When AgPd5Al4 (P4/mmm) is calculated with vdW-DF3-opt1, the theoretical band gap is 0.00 eV.
We ran DFT-PBEsol on Au3NbTe4 (P-43m) (-3% biaxial strain in the (110) plane, other dimensions held) (remark: doubtful) and found that its mean electronic relative permittivity is 12.80 and its long-wavelength refractive index (mean over directions) is 3.577.
We ran DFT-PBEsol on CaNiAsN (P4/nmm) and found that its volume is 14.5 Å³ per atom.
When HfSnS4 (P-3m1) (+1.5% biaxial strain in the (0001) plane, other dimensions held) is calculated with PET-OMAD-S+D3(BJ) (machine-learned potential), the energy relative to the unstrained cell is 4.870 meV/atom and the mean in-plane stress, positive in tension is 2.453 GPa.
We ran WC on Ba2ZnAgN (P4/mmm) and found that its volume is 25.0 Å³ per atom.
We ran DFT (r2SCAN) on Pb2ZnSn2S5 (R-3m) (on the lattice of Pb2CdSn2S5) and found that its mean distance to the nearest neighbour is 2.877 Å and its mean distance from the Zn site to its 6 nearest neighbours is 2.714 Å.
When YTiO (P4/nmm) is calculated with MACE-MPA-0 (machine-learned potential), the volume is 15.7 Å³ per atom.
When CsLaSe2 (P-3m1) is calculated with MS0, the volume is 37.0 Å³ per atom.
When SrCuH3 (Cmc21) is calculated with PET-OMAD-S (machine-learned potential), the shear modulus (Hill average) is 30.24 GPa, the Young's modulus (Hill average) is 74.19 GPa, the Poisson's ratio (Hill average) is 0.227, the longitudinal speed of sound in a polycrystal is 4.452 km/s, the transverse speed of sound in a polycrystal is 2.647 km/s and the elastic Debye temperature is 382.6 K.
We ran TM on LuAuSi (P63/mmc) (remark: doubtful) and found that its density of states within about 0.2 eV of the Fermi level is 0.337 states/eV per atom.
When Ti3AlN2 (P63/mmc) (on the lattice of Ti3GaN2) is calculated with DFT (r2SCAN), the mean distance to the nearest neighbour is 2.193 Å and the mean distance from the Al site to its 12 nearest neighbours is 2.891 Å.
We ran PET-MAD-S 1.6 (machine-learned potential) on SrMgAg2AlIn (C2/m) and found that its energy of formation is -0.29 eV per atom.
When CsMgH2F (P4/mmm) is calculated with PET-MAD-S 1.6+D3(BJ) (machine-learned potential), the energy of formation is -1.36 eV per atom.
When Pd5Pt3Si4 (I-42m) is calculated with DFT (r2SCAN), the energy of formation is -0.70 eV per atom.
When Mg3Zn2CdCl6 (C2/m) is calculated with hybrid DFT (HSE06) (remark: doubtful: the cell and its end members may not have kept one structure), the energy of mixing from MgCdCl2 and MgZnCl2 in the R-3m structure is -1.733 meV/atom.
When Tl2PdCl3Br (Amm2) (+0.8% uniaxial strain along [001]) is calculated with DFT-PBEsol, the volume is 30.4 Å³ per atom.
When Ti2Zr4N3 (Cm) is calculated with DFT (r2SCAN), the volume is 14.7 Å³ per atom.
When Sr3SbBr3 (Pm-3m) (on the lattice of Sr3AsBr3) is calculated with DFT (r2SCAN), the mean distance to the nearest neighbour is 3.128 Å and the mean distance from the Sb site to its 6 nearest neighbours is 3.128 Å.
We ran DFT-PBEsol on hexagonal close-packed Pb and found that its volume is 29.8 Å³ per atom. When it is measured, the volume is 29.31 Å³/atom (diffraction).
We ran SevenNet-0+D3(BJ) (machine-learned potential) on SrGeSn2O6 (Imm2) and found that its energy of formation is -1.89 eV per atom.
When TiNb4 (R-3m) is calculated with DFT (r2SCAN), the lowest optical phonon at the zone centre (negative if imaginary) is 122.9 cm⁻¹.
We ran DFT (LDA) on GaBiO4 (Cmmm) and found that its energy of formation is -1.35 eV per atom.
We ran r2SCAN+SOC on Hg2CuSbS4 (I-42m) and found that its volume is 24.5 Å³ per atom.
When Ga2Al2N3As (P3m1) (+3% biaxial strain in the (0001) plane, other dimensions held) is calculated with PET-MAD-S 1.6 (machine-learned potential) (remark: without LO-TO splitting), the top optical phonon is 695 cm⁻¹.